compound & symmetry & system & experimental value & theory & remark & result \\
\hline
tetragonal NaF$_{5}$ & I4$_{1}$/amd, No. 141 & - & - & GGA-PBEsol & - & V/N 13.2 Å³ per atom \\
Mn3Ni2IrSi6 & C2/m & - & - & DFT-LDA & doubtful: it includes the strain energy of another functional's geometry & formation energy from the elements -0.47 eV/atom \\
B7N5P2 & I-4m2 & - & - & PET-MAD-S 1.6 (machine-learned potential) & - & modulus of rigidity (Hill average) 225.7 GPa; VRH Young's modulus 527.7 GPa; elastic tensor component C$_{11}$ 467.2 GPa; elastic tensor component C$_{12}$ 63.18 GPa; elastic tensor component C$_{13}$ 205.1 GPa; elastic tensor component C$_{33}$ 590.3 GPa \\
BeNa2GeO4 & I-4 & - & - & SevenNet-0 (machine-learned potential) & - & elastic tensor component C$_{44}$ 60.09 GPa; Poisson's ratio (Hill) 0.287; isotropic aggregate V$_{P}$ 6.199 km/s; polycrystalline shear wave velocity 3.387 km/s; Debye temperature from elastic wave velocities 496.6 K \\
orthorhombic Ag$_{3}$In$_{5}$ & Pmmm, No. 47 & - & - & AM05 & - & V/N 21.5 Å³ per atom \\
PbBPO5 & P3221 & - & volume 11.55 Å³/atom (diffraction) & r²SCAN & - & V/N 11.9 Å³ per atom \\
cubic TiAl$_{7}$ & Fm$\bar{3}$m, No. 225 & +2% isotropic strain within the (001) plane & - & EAM (force field) & - & V/N 16.8 Å³ per atom \\
Sr3Sb2O8 & R-3m & -2% biaxial strain in the (0001) plane & - & PET-OMAD-S (machine-learned potential) & - & V/N 15.2 Å³ per atom \\
tetragonal HgCdSeTe & P$\bar{4}$m2, No. 115 & lattice fixed to that of HgZnSeTe & - & HSE & - & computed minimum vertical band gap 0.764 eV \\
orthorhombic In$_{4}$GaB$_{2}$P$_{7}$ & Imm2, No. 44 & - & - & r²SCAN & - & harmonic mean of the directional hole effective masses 0.363 m_e \\
rhombohedral Sr$_{2}$PdAl & R3m, No. 160 & - & - & DFT-LDA & - & V/N 31.2 Å³ per atom \\
NbTi2O6 & P312 & - & - & SevenNet-l3i5 (machine-learned potential) & - & V/N 10.9 Å³ per atom \\
TaPt6Ga & P4/mmm & - & - & DFT-LDA & - & V/N 14.8 Å³ per atom \\
trigonal Ca$_{2}$PbI$_{6}$ & P$\bar{3}$1m, No. 162 & - & - & rev-vdW-DF2 & - & minimum optical phonon frequency ω$_{min}$ at the Γ point (imaginary modes negative) 23.91 1/cm \\
TiRuNi2Si5 & P3m1 & - & - & r²SCAN & - & V/N 14.0 Å³ per atom \\
W2Mo2SSe7 & P3m1 & +1.5% biaxial strain in the (0001) plane, other dimensions held & - & GFN1-xTB (tight binding) & doubtful: it relaxed to a cell whose proportions differ from the given one's by over 8% & CBM effective mass 0.91 m_e \\
tetragonal Ag$_{2}$InSbSe$_{4}$ & I$\bar{4}$m2, No. 119 & -1% isotropic strain within the (001) plane & - & r²SCAN & - & V/N 22.8 Å³ per atom \\
MnRuRhGe & F-43m & - & - & DFT-LDA & - & mean density of states in a window of roughly ±0.2 eV centred on E$_{F}$ 0.584 states/eV per atom; mean Fermi speed 2.194 10⁵ m/s; spin polarisation near the Fermi level 95.61 %; modulus of rigidity (Hill average) 99.54 GPa; VRH Young's modulus 264.3 GPa; elastic tensor component C$_{11}$ 349.6 GPa \\
Cu2HgSnSe2S2 & Fmm2 & -1.6% biaxial strain in the (001) plane & - & r²SCAN & - & E$_{strained}$ − E$_{unstrained}$ 2.649 meV per atom; average of the two in-plane principal stresses (tension taken as positive) -1.099 GPa \\
cubic TiNbMn$_{4}$ & F$\bar{4}$3m, No. 216 & - & - & r²SCAN & doubtful & formation energy from the elements -0.04 eV/atom \\
trigonal Cd$_{2}$HgSe$_{3}$ & P3m1, No. 156 & - & - & Stillinger-Weber (force field) & - & modulus of rigidity (Hill average) 26.62 GPa; VRH Young's modulus 68.39 GPa; elastic tensor component C$_{11}$ 91.35 GPa; elastic tensor component C$_{12}$ 35.10 GPa; elastic tensor component C$_{13}$ 32.22 GPa; elastic tensor component C$_{33}$ 94.28 GPa \\
monoclinic Sc$_{5}$S$_{6}$ & C2/m, No. 12 & - & - & DFT-LDA & - & mean density of states in a window of roughly ±0.4 eV centred on E$_{F}$ 0.421 states/eV per atom \\
hexagonal Sn$_{2}$ZnN & P6$_{3}$/mmc, No. 194 & - & - & r²SCAN & - & V/N 17.9 Å³ per atom \\
hexagonal LaRhGa & P$\bar{6}$2m, No. 189 & - & - & MACE-MPA-0 (machine-learned potential) & - & V/N 21.0 Å³ per atom \\
monoclinic K$_{2}$HgSnS$_{4}$ & C2, No. 5 & - & - & TASK & - & CBM effective mass 0.60 m_e \\
rhombohedral COS & R3m, No. 160 & - & - & HSE06+D3 & - & computed minimum vertical band gap 6.373 eV; modulus of rigidity (Hill average) 2.58 GPa; VRH Young's modulus 6.59 GPa; elastic tensor component C$_{11}$ 7.60 GPa; elastic tensor component C$_{12}$ 3.48 GPa; elastic tensor component C$_{13}$ 0.84 GPa \\
trigonal TlGeSbBr$_{6}$ & P312, No. 149 & - & - & HSE12s & - & computed E$_{gap}$ 2.73 eV \\
trigonal Ta$_{2}$NbGe$_{3}$C$_{6}$ & P3m1, No. 156 & - & - & DFT-LDA & - & computed E$_{gap}$ 0.00 eV \\
hexagonal CaAs & P6$_{3}$/mmc, No. 194 & NiAs-type starting geometry & - & GGA-PBEsol & - & formation energy from the elements -0.80 eV/atom \\
orthorhombic Cs$_{3}$NbO$_{4}$ & Imm2, No. 44 & ε$_{biax}$ = +1.5% in the (001) plane, all other strains zero & - & r²SCAN & - & CBM effective mass 0.55 m_e \\
InSbF6 & R-3 & on the lattice of InAsF6 & - & DSH & - & computed E$_{gap}$ 6.03 eV \\
tetragonal NbRu$_{5}$CoAl$_{5}$ & I$\bar{4}$m2, No. 119 & - & - & HSEsol+SOC & - & computed E$_{gap}$ 0.00 eV \\